Q: What does mBJ give for Ti2Zr3Hf3O16 in C2, No. 5 (+1% biaxial strain in the (010) plane)?
A: The calculated direct gap E_g,dir is 4.382 eV.

Task: estimate the r2SCAN result for W2Zr3HfN6 in P-3m1, No. 164.
Answer: density of states within about 0.4 eV of the Fermi energy 0.369 states/eV per atom

Q: What does GW (G0W0 from PBEsol) give for KSbS2 in R-3m, No. 166?
A: The calculated direct gap E_g,dir is 2.020 eV.
In the lab, KSbS2 (C2/c) shows a band gap of 1.67 eV (polycrystal, 300 K, database entry flagged as not calculated).

Q: What does PBEsol give for hafnium titanate in I-4m2, No. 119 (+2% biaxial strain in the (001) plane, other dimensions held)?
A: The nearest-neighbor distance averaged over all atoms is 2.000 Å, the minimum first-shell distance around O is 1.976 Å and the longest O–X distance (X = first-shell neighbor) is 2.130 Å.

Task: estimate the r2SCAN result for VTa2C3 in C2/c, No. 15 (+2.25% shear strain between [100] and [010]).
Answer: nearest-neighbor distance averaged over all atoms 2.134 Å, minimum first-shell distance around V 2.088 Å and longest V–X distance (X = first-shell neighbor) 2.302 Å

Q: What does SCAN give for Co3Fe in Cmmm, No. 65?
A: The cell volume per atom is 11 Å3/atom.

Task: estimate the PBEsol result for Rb2PNO6 in Pm, No. 6.
Answer: average Rb-site bond length (12 nearest neighbors) 3.148 Å

Q: What does PBE+D3(BJ) give for WMoSSe3 in P3m1 (+3% biaxial strain in the (0001) plane, other dimensions held) (remark: doubtful: the gap is so narrow that the bands may be inverted)?
A: The directionally averaged hole effective mass (harmonic mean) is 0.761 m_0.

Task: estimate the PBE+D3(BJ) result for As2P5I3 in Cm, No. 8 (remark: doubtful).
Answer: density of states within about 0.2 eV of the Fermi energy 0.270 states/eV per atom

Q: What does PET-OMat-S (machine-learned potential) give for NbTaN2 in P-6m2, No. 187?
A: The bulk modulus K is 332 GPa.

Q: What does PBE give for CaBe3O4 in Amm2, No. 38?
A: The enthalpy of formation is -2.5 eV per atom.

Task: estimate the r2SCAN result for CSi11 in C2, No. 5.
Answer: mass density 2.455 g/cc, nearest-neighbor distance averaged over all atoms 2.168 Å, a-axis lattice constant 11.71 Å, lattice parameter b 5.251 Å, unit-cell edge length c 7.437 Å and ∠(a, c) of the conventional cell 108.3 degrees

Q: What does PBE give for germanium(IV) nitride in I-43d, No. 220?
A: The enthalpy of formation is 0.0 eV per atom.
In the lab, Ge3N4 (phase not stated) shows a formation enthalpy of -61.9 kJ/mol (298 K).

Task: estimate the PBE result for PtGe2 in I4/mmm.
Answer: density of states within about 0.2 eV of the Fermi energy 0.566 states/eV per atom, mean carrier speed at the Fermi energy 6.043 10⁵ m/s and E − E(Pnnm) 353.2 meV atom⁻¹

Task: estimate the PBE result for Cu2CaBaO4 in Amm2, No. 38 (at 8 GPa).
Answer: longest Ca–X distance (X = first-shell neighbor) 2.648 Å and volumetric strain -8.275 %

Q: What does PBEsol give for BaSb2O6 in P-31m (+1.6% biaxial strain in the (0001) plane, other dimensions held)?
A: The ΔE vs. the undeformed cell is 7.090 meV atom⁻¹ and the mean in-plane stress σ_∥ (positive = tensile) is 4.473 GPa.